At the r2SCAN level, GeO2 [I4_1/amd] shows an atomic volume of 10.4 Å³/atom. As measured, GeO2 (P42/mnm) has a volume of 9.21 Å³/atom (diffraction).
According to PBEsol, intermetallic IrCuAl4 [I422] has a product of resistivity and electron mean free path along the c direction of 15.75 10⁻¹⁶ Ω m².
According to PBEsol, indium aluminum phosphide (InAl2P3) [I-4m2] has a computed band gap of 1.46 eV.
At the PET-OMAD-S (machine-learned potential) level, anti-CdCl2-type Cs2O (at 3 GPa) shows an atomic volume of 27.4 Å³/atom. Experimentally, Cs2O (R-3m) at ambient pressure has a volume of 33.10 Å³/atom (diffraction).
At the PBEsol level, ordered Mg0.5Zn0.5O [P3m1] shows an atomic volume of 11.9 Å³/atom.
At the r2SCAN level, CaF2 [Fm-3m] shows an atomic volume of 13.3 Å³/atom. As measured, it has a volume of 13.58 Å³/atom (diffraction).
According to r2SCAN, tantalum vanadium molybdenum phosphide (TaVMoP3) [P3m1] (remark: without LO-TO splitting) has a highest Γ-point phonon frequency of 422 1/cm.
At the PBEsol level, Al2PSb [P3m1] (at 2 GPa) (remark: doubtful: the gap is so narrow that the bands may be inverted) shows a hole effective mass (harmonic mean over directions) of 0.268 m0.
At the PBEsol level, intermetallic TiCuAl2 [P-6m2] shows a C13 of 75.97 GPa, a C33 of 254.5 GPa, a C44 of 92.05 GPa, a direction-averaged ω_p of 4.196 eV, an in-plane Drude plasma frequency of 4.990 eV and a free-carrier plasma energy in the c direction of 1.735 eV.
According to PBEsol, half-Heusler ScNiSb has an atomic volume of 18.3 Å³/atom.
According to PBEsol, GaBP2 [P-4m2] has an atomic volume of 15.5 Å³/atom.
According to LDA, intermetallic TiIrAl2 [I-4m2] has an electronic DOS in a window of about ±0.2 eV centered on the Fermi energy of 0.467 states/eV per atom and a mean Fermi velocity ⟨v_F⟩ of 4.340 10⁵ m/s.
According to PW91, shandite-type Ni3Sn2S2 [R-3m] has an electronic DOS in a window of about ±0.2 eV centered on the Fermi energy of 0.490 states/eV per atom.
At the PBE level, intermetallic RhCuAl2 [Fm-3m] shows a heat of formation of -0.61 eV atom⁻¹.
According to PBEsol, AlBNP [P3m1] (+1% uniaxial strain along [11-20], other dimensions held) has a hole effective mass (harmonic mean over directions) of 0.392 m0, a ΔE vs. the undeformed cell of 1.268 meV per atom and an axial stress under uniaxial loading (tensile positive) of 3.583 GPa.
According to r2SCAN, MoP [P-6m2] has an atomic volume of 14.4 Å³/atom. In experiments on it, the volume is 14.35 Å³/atom (diffraction).
According to AM05, hexagonal close-packed Lu has an atomic volume of 27.8 Å³/atom. In the lab, Lu (P63/mmc) shows a volume of 29.69 Å³/atom (diffraction).
At the GW (G0W0 from PBE) level, lanthanum yttrium oxide (LaYO3) [P3m1] shows a computed smallest direct gap of 6.283 eV.
According to r2SCAN, TaSiC2 [P-4m2] has a heat of formation of 0.11 eV atom⁻¹.
According to PET-OMAD-S (machine-learned potential), cubic BP (+0.5% uniaxial strain along [111]) has an atomic volume of 11.6 Å³/atom. Measurements on unstrained BP (F-43m) find a volume of 11.77 Å³/atom (diffraction).
At the HSE06 level, cubic antiperovskite K3AuO shows a computed smallest direct gap of 1.337 eV.
At the LDA level, hexagonal ZnTe [P6_3mc] (at 1.5 GPa) shows an atomic volume of 26.0 Å³/atom. In experiments on ZnTe (P63mc) at ambient pressure, the volume is 27.59 Å³/atom (diffraction).
At the PBEsol+D3(BJ) level, zinc selenide (ZnSe) shows an effective mass of electrons of 0.08 m0. Experiment gives it an electron mass of 0.134 m_e (conduction band edge).
At the r2SCAN level, AlB2-type NbB2 (+1% biaxial strain in the (11-20) plane) shows a computed band gap of 0.00 eV. Experimentally, unstrained NbB2 (P6/mmm) has a band gap of 0 eV (a metal, no gap).